When Sc2AlN3 [Immm] is calculated with PET-OMAD-S+D3(BJ) (machine-learned potential), the volume is 10.0 Å3/atom.

We ran GGA-PBE on NbTa2TiN4 [R3m, #160] (at a pressure of 2 GPa) and found that its volume is 10.4 Å3/atom.

When zinc-blende GaSb [F-43m, #216] is calculated with SevenNet-l3i5 (machine-learned potential) (remark: without LO-TO splitting), the top zone-centre optical mode is 175 cm⁻¹. As measured, it has a highest zone-centre phonon of 225.6 cm⁻¹ (zinc blende, Raman scattering).

We ran r²SCAN on merenskyite (PdTe2) (biaxial ε∥ = +1.2%, (0001) plane) and found that its electronic density of states near the Fermi level (within about 0.2 eV) is 0.457 states/eV per atom, its avg. Fermi velocity vF is 6.452 10⁵ m/s, its energy relative to the unstrained structure is 2.780 meV/atom and its average in-plane stress (tensile positive) is 1.457 GPa.

When MnCd4Se5 [R3m, #160] is calculated with revPBE, the total magnetic moment per atom is 0.50 μB/atom.

We ran B3LYP on TiSrO3 [P4/mbm, #127] and found that its theoretical direct gap Eg,dir is 3.726 eV. Experiment gives TiSrO3 (cubic perovskite, Pm-3m) a smallest direct gap of 3.77 eV (single crystal, 300 K, spectroscopic ellipsometry).

When Ru4GeSi3 [P2_1, #4] is calculated with r²SCAN, the E_form is -0.55 eV per atom.

We ran GGA-PBE on Mg2ZnO3 [Immm] (-1% biaxial strain in the (010) plane) and found that its energy relative to the unstrained structure is 1.843 meV/atom and its average in-plane stress (tensile positive) is -2.869 GPa.

When Ga2AlAs3 [I-4m2] (+1% biaxial strain in the (001) plane) is calculated with PBEsol+D3(BJ), the energy relative to the unstrained structure is 1.553 meV/atom and the average in-plane stress (tensile positive) is 1.094 GPa.

We ran DFT-LDA on MoWS2Te2 [P-6m2, #187] and found that its GH is 41.16 GPa, its polycrystalline Young's modulus (Hill) is 100.8 GPa, its second-order elastic constant C11 is 184.1 GPa, its second-order elastic constant C12 is 64.24 GPa, its second-order elastic constant C13 is 16.17 GPa and its second-order elastic constant C33 is 70.10 GPa.

When Ge3Si [C2/m, #12] (+3% uniaxial deformation along [001]) is calculated with Tersoff (force field) (remark: without LO-TO splitting), the top zone-centre optical mode is 484 cm⁻¹.

We ran MACE-MPA-0 (machine-learned potential) on V3FeSi4 [R3] and found that its GH is 53.11 GPa, its polycrystalline Young's modulus (Hill) is 143.2 GPa, its second-order elastic constant C11 is 259.2 GPa, its second-order elastic constant C12 is 125.0 GPa, its second-order elastic constant C13 is 123.2 GPa and its second-order elastic constant C33 is 181.4 GPa.

When VTa3 [P2/m, #10] (biaxial ε∥ = -0.8%, (001) plane) is calculated with GGA-PBEsol, the volume is 16.5 Å3/atom.

When Pd4GeSi3 [Pm, #6] is calculated with GGA-PBEsol, the ⟨d⟩ from the Pd site to its 10 NNs is 2.675 angstrom.

We ran MACE-MPA-0 (machine-learned potential) on PdCoSn2 [Pnnm] and found that its bulk elastic modulus is 102 GPa.

When CdHgSr4Ge2 [R-3m, #166] (at a pressure of 4 GPa) is calculated with PW91, the theoretical E_gap is 0.00 eV.